Calculated properties

crystal & symmetry & system & theory & remark & result & lab value \\
\hline
GeSb₂Te₄ & R-3m & +1.5% biaxial strain in the (10-10) plane, other dimensions held & PBEsol & doubtful & D(E) averaged from about 0.2 eV below to about 0.2 eV above EF 0.307 states/eV per atom & - \\
cubic perovskite CsCaF₃ & - & - & LDA & - & bulk modulus B 66 GPa & bulk modulus 50.9 GPa (from measured elastic constants) \\
Pd₂Ge & P6₃/mmc & at 10 GPa & PBE & - & calculated Eg 0.0 eV & - \\
ordered CsCl₀.₅Br₀.₅ & Fm-3m & - & r²SCAN & - & calculated Eg 5.6 eV & - \\
ScSbSe₂Te & - & two-dimensional crystal, +0.5% biaxial strain in its plane & PET-OMat-S+D3(BJ) (machine-learned potential) & - & wavenumber of the lowest-lying optical phonon at the Brillouin zone centre (negative if imaginary) 51.05 cm⁻¹ & - \\
PbSi₂C₃ & Imm2 & +2.4% uniaxial strain along [010] & PBEsol & without LO-TO splitting & highest Γ-point phonon frequency 797 cm⁻¹ & - \\
alpha-quartz BeF₂ & P3₁21 & +1.5% biaxial strain in the (0001) plane & PBEsol & - & total (electronic + ionic) dielectric constant 3 & - \\
Hf₂Mo₃C₅ & R-3m & - & PBEsol & - & D(E) averaged from about 0.2 eV below to about 0.2 eV above EF 0.428 states/eV per atom & - \\